## ordered Sn₀.₂₅Ge₀.₅Si₀.₂₅O₂ (space group Pmmm), +1.5% equibiaxial strain in (001)
rigid-ion Morse (force field) results
volume per atom: 10.0 Å³ per atom

## ordered PbZr₀.₅Ti₀.₅O₃ (space group P4mm)
PW91 results
volume per atom: 14.2 Å³ per atom

## WMo₆ (space group Fmmm), +0.75% equibiaxial strain in (001)
EAM (force field) results
volume per atom: 15.8 Å³ per atom

## anatase titanium dioxide (space group I4₁/amd), +2% equibiaxial strain in (001)
r2SCAN results
volume per atom: 11.5 Å³ per atom
measured: unstrained TiO2 (I41/amd): volume = 11.36 Å³/atom (diffraction)

## HgPbO₃ (space group R32), -2% equibiaxial strain in (0001)
PBE results
volume per atom: 15.0 Å³ per atom

## W4S5Se3 (space group P3m1)
PBE+D3(BJ) results
volume per atom: 18.3 Å³ per atom

## lead chloride (PbCl₂) (space group Fm3̄m), uniaxial strain ε = +1.5% along [110]
PBEsol results
volume per atom: 27.8 Å³ per atom
measured: unstrained PbCl2 (Pnma): volume = 25.91 Å³/atom (diffraction)

## ScCdInO₄ (space group R3m), P = 2.5 GPa
LDA results
volume per atom: 13.0 Å³ per atom

## ordered AlTe₀.₂₅Se₀.₂₅S₀.₅ (space group P3m1)
LDA results
volume per atom: 23.7 Å³ per atom

## ordered In₀.₅Ga₀.₅Se₀.₅S₀.₅ (space group P3m1)
PET-OMat-S+D3(BJ) (machine-learned potential) results
volume per atom: 25.4 Å³ per atom

## Li₂BiNbO₆ (space group Amm2), uniaxial strain ε = -3% along [010]
PET-OMat-S (machine-learned potential) results
volume per atom: 15.2 Å³ per atom

## Al₃As₂Sb (space group I4̄m2)
r2SCAN results
volume per atom: 25.0 Å³ per atom

## rhombohedral antimony
PET-MAD-S 1.6 (machine-learned potential) results
volume per atom: 31.7 Å³ per atom
measured: volume = 30.21 Å³/atom (299 K, diffraction)

## Sr₂ZrSnO₆ (space group P4/m)
MACE-MPA-0+D3(BJ) (machine-learned potential) results
volume per atom: 13.8 Å³ per atom

## LaRu₃Si₂ (space group P6/mmm), P = 8 GPa
r2SCAN results
remark: doubtful: it relaxed to a cell whose proportions differ from the given one's by over 8%
volume per atom: 16.0 Å³ per atom
measured: LaRu3Si2 (P63/m) at ambient pressure: volume = 16.55 Å³/atom (diffraction)

## Y₃AlO₆ (space group Cm)
MACE-MPA-0+D3(BJ) (machine-learned potential) results
volume per atom: 14.3 Å³ per atom